- spinel Mn ferrite (space group Fd-3m): r²SCAN+U+rVV10 computed E_gap 0.99 eV; vs experimental value: MnFe2O4 (Fd-3m): band gap = 1.5 eV (nanostructure, 6 nm, diffuse reflectance)
- α-Ga2O3 (space group R-3c): DFT (r2SCAN) computed E_gap 3.55 eV; vs experimental value: band gap = 5.1 eV (α, corundum)
- Nb7B2 (space group Pmma): DFT (r2SCAN) computed E_gap 0.00 eV
- AlPO4 (aluminum orthophosphate) (space group Cmmm): DD-RSH-CAM computed E_gap 7.22 eV; vs experimental value: AlPO4 (phase not stated): optical gap = 8.1 eV
- AlSnAsO4 (space group Pnma): r²SCAN+rVV10 computed E_gap 2.09 eV
- K3P (tripotassium phosphide) (space group P6_3/mmc): r²SCAN+rVV10 computed E_gap 0.60 eV
- SrSiO3 (strontium metasilicate) (space group P4/mnc), treated as non-magnetic: DFT (r2SCAN) computed E_gap 4.06 eV
- rock-salt CaS (space group Fm-3m): hybrid DFT (HSE06) computed E_gap 3.41 eV; vs experimental value: band gap = 4.41 eV
- Cs8AuIn8Ga3 (space group R-3c): DD-r²SCANH with spin-orbit coupling computed E_gap 1.06 eV
- CsMnP (space group P4/nmm): hybrid DFT (HSE06) computed E_gap 1.55 eV
- ScBeCH (space group P63mc): hybrid DFT (HSE06) computed E_gap 0.00 eV
- AgZrNS (space group Pmn21): hybrid DFT (HSE06) computed E_gap 2.38 eV